Computed values

compound & symmetry & system & theory & remark & result & measured \\
\hline
KTlCr2F6 & Fm-3m & +1% biaxial strain in the (001) plane & GGA-PBEsol & - & largest spin moment on one atom 3.691 μB; energy relative to the unstrained cell 0.871 meV/atom; mean in-plane stress, positive in tension 1.357 GPa & - \\
CdNi$_2$Br$_6$ & - & two-dimensional (2D) nanosheet, in-plane uniaxial ε = +2%, ⊥ shortest lattice translation & DFT-LDA & - & largest spin moment on one atom 1.313 μB; energy relative to the unstrained cell 2.030 meV/atom; uniaxial stress, positive in tension 0.828 N/m & - \\
GdInN$_2$ & R$\bar{3}$m & - & GGA-PBE & - & largest spin moment on one atom 6.754 μB & - \\
grattarolaite (Fe3PO7) & R3m & - & GGA-PBEsol & not the ground state & largest spin moment on one atom 3.691 μB & ordered moment 4.14 μB (for Fe, at 4.5 K, by neutron diffraction, on a powder) \\
Pb2TiMoO6 & Fm-3m & - & DFT-LDA & doubtful & largest spin moment on one atom 0.000 μB & - \\
Re$_6$Co$_2$PbO$_{18}$ & R$\bar{3}$m & - & r²SCAN & - & largest spin moment on one atom 2.050 μB & - \\
La$_2$Mn$_2$O$_3$Se$_2$ & I4/mmm & - & MS2 & - & largest spin moment on one atom 4.289 μB & ordered moment 4.15 μB (for Mn, at 6 K, by neutron powder diffraction) \\
sodium nickel oxide (NaNiO$_2$) & P$\bar{1}$ & with the lattice vectors of NaMnO$_2$ & GGA-PBEsol & - & largest spin moment on one atom 0.612 μB & unstrained NaNiO2 (monoclinic Jahn-Teller distorted layered structure, C2/m): ordered moment 1 μB (powder, for Ni, neutron diffraction) \\
Rb$_2$CoSe$_2$ & Ibam & - & HSE03 & not the ground state & largest spin moment on one atom 2.478 μB & - \\
VBr3 & - & sheet & LAK & - & largest spin moment on one atom 1.882 μB & - \\
Cs$_2$MnAs$_2$O$_7$ & Cc & - & PBE+U & - & largest spin moment on one atom 4.610 μB & - \\
BaMn2Sb2O7 & C2 & - & r²SCAN & - & largest spin moment on one atom 3.630 μB & - \\